{"formula": "Nb3MoS8", "sg": "Pmm2, no. 25", "case": "-1% uniaxial strain along [001]", "xc": "rev-vdW-DF2", "V/N [Å³ per atom]": 18.9}
{"formula": "AuCdSn2", "sg": "P-3m1", "xc": "PET-OMat-S (machine-learned potential)", "V/N [Å³ per atom]": 26.6}
{"formula": "TiTaNb2N4", "sg": "P4/mmm, no. 123", "case": "at 1.5 GPa", "xc": "PET-OMat-S (machine-learned potential)", "V/N [Å³ per atom]": 10.6}
{"formula": "β-K2CO3", "sg": "C2/c, no. 15", "case": "+1% uniaxial strain along [010]", "expt.": "unstrained K2CO3 (P21/c): volume 15.71 Å³/atom (diffraction)", "xc": "r2SCAN meta-GGA", "V/N [Å³ per atom]": 15.5}
{"formula": "AlLuTa2O8", "sg": "P2, no. 3", "xc": "DFT (PBEsol)", "V/N [Å³ per atom]": 11.3}
{"formula": "MoVS4", "sg": "P-6m2", "case": "-2.4% biaxial strain in the (0001) plane", "xc": "PBE+D3(BJ)", "V/N [Å³ per atom]": 16.2}
{"formula": "Sr2HfPbO6", "sg": "P4/m, no. 83", "xc": "DFT (PBEsol)", "V/N [Å³ per atom]": 14.1}
{"formula": "LiGaAsCl", "sg": "I212121, no. 24", "case": "-2% biaxial strain in the (010) plane", "xc": "DFT (PBE)", "V/N [Å³ per atom]": 23.0}